Computed values

[PBEsol] Ba3ZnSb2O9 [P63/mmc]: lattice constant a = 5.831 Å, lattice constant c = 14.470 Å [measured: a = 5.857 Å (6-layer polytype, 295 K, powder X-ray diffraction)]
[BEEF-vdW] Sb2O5 [C2/c]: lattice constant a = 12.927 Å, lattice constant b = 4.920 Å, lattice constant c = 5.533 Å, cell angle β = 103.46 degrees [measured: a = 12.65, b = 4.78, c = 5.42 Å (powder, X-ray diffraction, on the paper's own axes)]
[r2SCANh] rhombohedral AgTaO3 [R3c], on the r2SCAN structure: calculated least direct gap = 3.27 eV
[RPBE] Be3Al2Si6O18 beryl: isotropic shear modulus = 71.0 GPa, isotropic Young's modulus = 186 GPa, isotropic Poisson's ratio = 0.308, elastic constant C11 = 275 GPa, elastic constant C12 = 114 GPa, elastic constant C13 = 105 GPa [measured: shear modulus 79.2 GPa (beryl, single crystal, 298 K), Poisson's ratio 0.309 (beryl, single crystal, 298 K, sample of density 2.698 g/cm3, Hill average from single-crystal elastic constants, ultrasonic pulse), C11 280 GPa (beryl, single crystal, 298 K), C12 123.8 GPa (beryl, single crystal, 298 K), C13 118.5 GPa (hexagonal, single crystal, 298 K)]
[HSE06] Co2Al5 [P6_3/mmc]: net moment = 0.00 μB per atom
[RPBE] Bi4GeTe7 [P-3m1] (remark: it relaxed far from the starting structure): energy of formation = -0.22 eV per atom [measured: formation enthalpy -191 kJ/mol]
[HSEsol] rock-salt NbC [Fm-3m]: lattice constant a = 4.432 Å [measured: a = 4.469 Å (diffraction)]
[PBEsol] CdSiP2 [I-42d]: longitudinal speed of sound = 5.83 km/s, transverse speed of sound = 3.17 km/s, Debye temperature = 379 K [measured: Debye temperature 282 K (chalcopyrite)]
[PBEsol] Sr [Fm-3m]: volume = 51.9 Å³ per atom [measured: volume 56.32 Å³/atom (diffraction)]
[PBE0] olivine-type Tm2ZnS4, on the r2SCAN structure (remark: 4f levels left out): calculated band gap = 4.07 eV [measured: band gap 3.6 eV (olivine type)]
[G₀W₀@r2SCAN] rock-salt LiBr [Fm-3m], on the r2SCAN structure: calculated least direct gap = 7.77 eV [measured: band gap 7.9 eV]
[LDA] huntite-type GdFe3(BO3)4: isotropic shear modulus = 45.8 GPa, isotropic Young's modulus = 127 GPa, isotropic Poisson's ratio = 0.383, elastic constant C11 = 317 GPa, elastic constant C12 = 201 GPa, elastic constant C13 = 116 GPa